Simulation summary

In the lab, MgTa2O6 (P42/mnm) shows an optical gap of 4.28 eV (at an unstated temperature, from the absorption edge in transmission, on a single crystal). GGA-PBEsol predicts that Au substituting for Ta in MgTa2O6 [P42/mnm] (1 in 8) (remark: doubtful) has a calculated largest gap near EF of 1.268 eV and a calculated HOMO-LUMO gap of 0.932 eV.
GGA-PBEsol gives the (100) Ge2Pd2U surface [I4/mmm] (thickness t = 8.2 Å) (remark: not the ground state) a work function φ of 4.12 eV.